Compound; Space group; System; Method; Result; observed
hexagonal ordered Pd2Ge0.5Si0.5; P-6; -; PBEsol; "a-axis lattice constant 6.563 Å; unit-cell edge length c 6.917 Å"; -
orthorhombic ordered LaAl1.5In0.5; Pmm2; Ge_{Al} center (next to 3 Al), 1-in-12 replacement; PBEsol; "a-axis lattice constant 4.309 Å; b lattice parameter 4.497 Å; unit-cell edge length c 7.809 Å; mean distance between the dopant and its 3 nearest neighbours 2.556 Å; volumetric strain based on volume per atom 3.693 %"; -
orthorhombic FeCoB; Ima2; -; PBE; "a-axis lattice constant 4.204 Å; b lattice parameter 5.043 Å; unit-cell edge length c 5.036 Å; calculated density 7.814 g/cm3; average nearest-neighbor distance 2.132 Å; smallest interatomic separation 2.102 Å"; -
rhombohedral Mg3Ni3As4; R3m; Al_{Mg} center, 1-in-9 replacement; PBEsol; "a-axis lattice constant 8.003 Å; unit-cell edge length c 9.783 Å; mean distance between the dopant and its 8 nearest neighbours 2.685 Å; volumetric strain based on volume per atom -0.538 %"; -
tetragonal ordered Hf0.5Ti0.5N; P4/mmm; W_{Hf} center, doped with 12.5% tungsten; LDA; "a-axis lattice constant 3.064 Å; unit-cell edge length c 4.322 Å; mean distance between the dopant and its 6 nearest neighbours 2.161 Å; volumetric strain based on volume per atom -0.999 %"; -
Li2AuAlAs2; R3m; Cd substituting for Li (10-fold site), 12.5% Cd; PBEsol; "a-axis lattice constant 4.320 Å; mean distance between the dopant and its 10 nearest neighbours 2.990 Å; volumetric strain based on volume per atom 3.499 %"; -
hexagonal diplatinum silicide; P-62m; -; r2SCAN; "a-axis lattice constant 6.475 Å; unit-cell edge length c 3.611 Å; calculated density 15.89 g/cm3; average nearest-neighbor distance 2.410 Å; smallest interatomic separation 2.364 Å"; a = 6.525, c = 3.603 Å (C22), density 16.271 g/cm³ (β, Fe2P type, X-ray density)
Ce2BiO2; I4/mmm; -; PBEsol; "a-axis lattice constant 3.974 Å; unit-cell edge length c 12.77 Å; calculated density 8.584 g/cm3; average nearest-neighbor distance 2.542 Å; smallest interatomic separation 2.315 Å"; a = 4.034 Å (powder)
tetragonal lithium thiophosphate; I-42m; -; LDA; "a-axis lattice constant 5.458 Å; unit-cell edge length c 9.821 Å; calculated density 2.044 g/cm3; average nearest-neighbor distance 2.170 Å; mean nearest-neighbour distance of S 2.044 Å"; -
MgS; P63mc; -; LDA; "a-axis lattice constant 3.972 Å; unit-cell edge length c 12.84 Å"; -
tetragonal Ba2SnTiO6; P4mm; N_{O} center (next to 2 Sn), 1-in-24 replacement; PBE; "a-axis lattice constant 5.793 Å; unit-cell edge length c 4.221 Å; mean distance between the dopant and its 2 nearest neighbours 2.121 Å; volumetric strain based on volume per atom 0.511 %"; -
scheelite-type strontium tungstate; -; N_{O} center, doped with 12.5% nitrogen; r2SCAN; "a-axis lattice constant 5.468 Å; unit-cell edge length c 12.03 Å; average nearest-neighbor distance at the doped site 1.859 Å; volumetric strain based on volume per atom 1.534 %"; -